{"formula": "cubic ZnCr2O4 (zinc chromium oxide)", "sg": "Fd-3m, no. 227", "case": "temperature: 300", "xc": "Boltzmann equation in PET-OMat, on a structure that the potential relaxed and DFT didn't", "κC/(κP + κC) at 300 K (phonon BTE, ML potential) [%]": 1.68, "Γ_4ph/Γ_total of heat-carrying modes (300 K, BTE, ML potential) [%]": 4.7, "κ-weighted median phonon MFP (MLIP, BTE, 300 K) [nm]": 168.0, "BTE-calculated a-axis lattice thermal conductivity κL at T = 300 K using a machine learning potential (MLP) [W m-1 K-1]": 36.78, "MLIP-BTE κl ∥ b at 300 K [W m-1 K-1]": 36.78, "lattice thermal conductivity along the c axis at 300 K (BTE, MLIP) [W m-1 K-1]": 36.78}
{"formula": "Pb3(BO3)2", "sg": "P-1", "xc": "r²SCAN", "mass density [g/cc]": 7.42, "energy relative to competing phases [meV atom⁻¹]": 43, "cohesive energy of the solid [eV atom⁻¹]": 5.31}
{"formula": "orthorhombic AgInTeSe", "sg": "I2_12_12_1, no. 24", "xc": "G0W0 with spin-orbit coupling", "computed electronic band gap [eV]": 0.81}
{"formula": "Hg2ZnSe3", "sg": "Imm2", "case": "(130) surface", "xc": "r2SCAN+rVV10", "surface energy per unit area [J/m^2]": 0.37}
{"formula": "orthorhombic BaCr2O4 (barium chromium oxide)", "sg": "Pmmn, no. 59", "lab value": "volume 13.37 Å³/atom (diffraction)", "xc": "r2SCAN, at 300 K with vibrations", "phonon-corrected volume V at 300 K from the r2SCAN meta-GGA [A^3/atom]": 13.54}
{"formula": "triclinic PbAuO2 (lead gold oxide)", "sg": "P-1, no. 2", "xc": "r²SCAN", "formation energy [eV atom⁻¹]": -0.72}
{"formula": "ZrSnTe4", "sg": "Cmc21", "xc": "AMSET without the carriers' screening of phonons (r2SCAN's bands fitted to HSE06's, with spin-orbit coupling)", "POP share of the total hole scattering rate at 900 K (pure crystal) [%]": 95, "best-to-worst-axis S²σ ratio at 900 K from AMSET, at the hole concentration that maximises the best-axis S²σ": 1000, "p-type PF_max (AMSET, best axis, 900 K) [μW/(cm K²)]": 39.5, "p-type conductivity at p = 10¹⁹ cm⁻³ and 900 K (AMSET) [S/cm]": 58, "μh (p = 10¹⁹ cm⁻³, 900 K, AMSET) [cm² V⁻¹ s⁻¹]": 32}
{"formula": "Zr5CSb3", "sg": "P63/mcm", "xc": "Meep, on r2SCAN", "extinction ratio of the wire-grid polariser at a wavelength of 365 nm [dB]": 29.2, "transmission of the wire grid at 365 nm [%]": 65}
{"formula": "orthorhombic Sr-Cu-Al compound Sr2Cu5Al5", "sg": "Cmmm, no. 65", "case": "(100) surface", "xc": "r²SCAN", "surface energy per unit area [J/m^2]": 1.17}
{"formula": "antiperovskite Mn3ZnN", "xc": "r²SCAN", "formation energy [eV atom⁻¹]": -0.38}
{"formula": "tetragonal ordered HgGe0.5Si0.5As2", "sg": "I-4, no. 82", "xc": "r²SCAN", "incompressibility [GPa]": 64}
{"formula": "triclinic MnV(P2O7)2", "sg": "P1, no. 1", "xc": "Boltzmann equation in r2SCAN+U", "remark": "without scattering by spins", "lattice thermal conductivity anisotropy κ_max/κ_min at 300 K (r2SCAN+U, BTE)": 1.90, "minimum over directions of the lattice thermal conductivity κl at 300 K from Boltzmann transport using r2SCAN with a Hubbard U correction [W m-1 K-1]": 2.18, "mean phonon thermal conductivity κph at 300 K calculated using r2SCAN with a Hubbard U correction [W m-1 K-1]": 2.97}
{"formula": "monoclinic Na3Zn2SbO6", "sg": "C2/m, no. 12", "case": "temperature: 300, mass of: Na, mass: 6.9", "xc": "Boltzmann equation in r2SCAN, with Na's mass set to 6.9", "orientation-averaged phonon thermal conductivity at 300 K from the Boltzmann transport equation using r²SCAN and a modified mass for one element [W m-1 K-1]": 5.57, "largest eigenvalue of κ_lat (r2SCAN, phonon BTE, T = 300 K, one element's mass altered) [W m-1 K-1]": 6.24, "minimum over directions of the lattice thermal conductivity κl at 300 K from r2SCAN Boltzmann transport with mass substitution on one element [W m-1 K-1]": 4.49, "ratio of κph along the most conductive direction to that along the least conductive at 300 K with one element assigned a different mass (Boltzmann transport, r²SCAN meta-GGA)": 1.39, "isotopically pure average lattice thermal conductivity at 300 K (r2SCAN, BTE, one element's mass changed) [W m-1 K-1]": 5.62, "mean relative phonon linewidth at 300 K (BTE, r2SCAN, one element's mass changed) [%]": 3.16}
{"formula": "enargite Cu3AsS4", "lab value": "thermal conductivity 3.02 W/(m K) (300 K)", "xc": "Boltzmann equation in the hybrid HSE06", "off-diagonal share of the lattice thermal conductivity at 300 K in an HSE06 BTE calculation [%]": 4.24, "lattice thermal conductivity anisotropy ratio κ_max/κ_min at 300 K (BTE, HSE06)": 1.27, "HSE06-BTE phonon thermal conductivity at 300 K, minimised over all directions [W m-1 K-1]": 3.42, "mean ratio of phonon linewidth to phonon frequency at 300 K from the Boltzmann equation with HSE06 force constants [%]": 4.38, "average lattice thermal conductivity at 300 K (HSE06) [W m-1 K-1]": 3.78}
{"formula": "orthorhombic Sr3TaSb3O", "sg": "Pnma, no. 62", "case": "temperature: 600, carriers: holes, doping: 19", "xc": "r²SCAN", "μh (AMSET, 600 K, second-best axis) [cm² V⁻¹ s⁻¹]": 5, "POP share of the total hole scattering rate at 600 K (pure crystal) [%]": 96, "hole POP scattering rate at 600 K (undoped crystal) [per ps]": 248.5, "μh (p = 10¹⁹ cm⁻³, 600 K, AMSET) [cm² V⁻¹ s⁻¹]": 5, "p-type conductivity at p = 10¹⁹ cm⁻³ and 600 K (AMSET) [S/cm]": 7, "p-type PF_max (AMSET, best axis, 600 K) [μW/(cm K²)]": 7.9}
{"formula": "trigonal Ga2Al4O9 (gallium aluminum oxide)", "sg": "P-3c1, no. 165", "xc": "Boltzmann equation in r2SCAN", "wave-like tunneling fraction of the lattice thermal conductivity at 300 K from the Boltzmann transport equation with r2SCAN [%]": 5.17, "κL,max/κL,min at 300 K (r2SCAN, BTE)": 1.21, "minimum over directions of the lattice thermal conductivity κl at 300 K from r2SCAN Boltzmann transport [W m-1 K-1]": 14.56, "r2SCAN BTE mode-averaged phonon linewidth normalized by frequency at 300 K [%]": 1.11, "isotropic average of the lattice thermal conductivity tensor at 300 K (Boltzmann transport, r2SCAN meta-GGA) [W m-1 K-1]": 15.59, "isotropically averaged lattice contribution to the thermal conductivity for a crystallite size of 20 nm at 300 K (DFT, r2SCAN) [W m-1 K-1]": 4.74}
{"formula": "rhombohedral perovskite LaGaO3", "xc": "r2SCAN with independent particles and HSE06's gap, where absorption reaches 1 per μm", "remark": "by direct transitions alone, 0.19 eV above the indirect gap", "photon energy at α = 1 × 10⁴ cm⁻¹ [eV]": 5.66}
{"formula": "β-InSe", "lab value": "band gap 1.28 eV", "xc": "TASK", "computed electronic band gap [eV]": 1.45}
{"formula": "monoclinic Ti2CuSi2 (titanium copper silicide)", "sg": "C2/m, no. 12", "xc": "r²SCAN", "mass density [g/cc]": 5.06, "energy relative to competing phases [meV atom⁻¹]": 33, "cohesive energy of the solid [eV atom⁻¹]": 5.15, "N(EF) [per eV per atom]": 0.51}
{"formula": "trigonal Ti6ON", "sg": "P-31c, no. 163", "case": "(11-23) surface", "xc": "r²SCAN", "surface energy per unit area [J/m^2]": 2.22}
{"formula": "orthorhombic BaPd5Ge3 (barium palladium germanide)", "sg": "Cmcm, no. 63", "xc": "r²SCAN", "formation energy [eV atom⁻¹]": -0.65}
{"formula": "tetragonal ZrCuSiAs", "sg": "P4/nmm, no. 129", "xc": "r²SCAN", "300 K resistivity of 8-nm-wide square nanowires from r2SCAN, corrected for spin-orbit interaction where applicable [uOhm cm]": 49.0, "electron momentum relaxation time at 300 K (Drude model) [fs]": 25.03, "Ziman resistivity ρe-ph at T = 77 K (r²SCAN plus SOC correction, if any) [uOhm cm]": 1.61, "intraband plasma energy at the r2SCAN level [eV]": 3.34, "r2SCAN phonon-limited temperature coefficient of resistivity α at 300 K with any correction for spin-orbit coupling [% per K]": 0.401, "r2SCAN electrical resistivity anisotropy ratio (max/min, including any SOC correction)": 3.32}
{"formula": "orthorhombic KCu2TaSe4 (potassium copper tantalum selenide)", "sg": "Ama2, no. 40", "xc": "r2SCAN+rVV10", "mass density [g/cc]": 5.44, "energy relative to competing phases [meV atom⁻¹]": -2, "cohesive energy of the solid [eV atom⁻¹]": 4.37}
{"formula": "defect chalcopyrite ZnIn2Te4", "xc": "perturbation theory (r2SCAN)", "ε∞ (AMSET input)": 8.7}
{"formula": "RuCu2Al7", "sg": "P4/mnc", "xc": "r²SCAN", "volume [A^3/atom]": 15.1}
{"formula": "chalcopyrite CdSiAs2", "xc": "AMSET without the carriers' screening of phonons (r2SCAN's bands fitted to HSE06's, with spin-orbit coupling)", "POP share of the total hole scattering rate at 600 K (pure crystal) [%]": 94, "best-to-worst-axis S²σ ratio at 600 K from AMSET, at the hole concentration that maximises the best-axis S²σ": 1.0, "p-type PF_max (AMSET, best axis, 600 K) [μW/(cm K²)]": 27.1, "p-type conductivity at p = 10¹⁹ cm⁻³ and 600 K (AMSET) [S/cm]": 100, "μh (p = 10¹⁹ cm⁻³, 600 K, AMSET) [cm² V⁻¹ s⁻¹]": 62}
{"formula": "orthorhombic BaLaCuTe3 (barium lanthanum copper telluride)", "sg": "Pnma, no. 62", "case": "(101) surface", "xc": "r2SCAN+rVV10", "VBM depth below vacuum [eV]": 4.81}
{"formula": "tetragonal BaMgGe (barium magnesium germanide)", "sg": "P4/nmm, no. 129", "xc": "r2SCAN with spin-orbit coupling", "E_inv (r2SCAN, negative for inverted bands) [eV]": -0.41}
{"formula": "BaHgO2", "sg": "R-3m", "case": "temperature: 300, bands: hse06, carriers: electrons, doping: 19", "xc": "strained cells' levels (r2SCAN, without spin-orbit coupling)", "conduction-band deformation potential [eV]": 1.9}
{"formula": "tetragonal ordered CuIn0.5Ga0.5Te2", "sg": "I-4, no. 82", "xc": "Boltzmann equation in r2SCAN", "wave-like tunneling fraction of the lattice thermal conductivity at 300 K from the Boltzmann transport equation with r2SCAN [%]": 1.12, "κL,max/κL,min at 300 K (r2SCAN, BTE)": 1.04, "minimum over directions of the lattice thermal conductivity κl at 300 K from r2SCAN Boltzmann transport [W m-1 K-1]": 7.68, "r2SCAN BTE mode-averaged phonon linewidth normalized by frequency at 300 K [%]": 1.23, "isotropic average of the lattice thermal conductivity tensor at 300 K (Boltzmann transport, r2SCAN meta-GGA) [W m-1 K-1]": 7.87}
{"formula": "orthorhombic HfTe5 (hafnium telluride)", "sg": "Cmcm, no. 63", "lab value": "volume 32.95 Å³/atom (diffraction)", "xc": "vdW-DF3-opt2", "volume [A^3/atom]": 33.0}
{"formula": "orthorhombic Au-In-Bi compound Au3InBi2", "sg": "Cmcm, no. 63", "xc": "r2SCAN+rVV10", "incompressibility [GPa]": 89}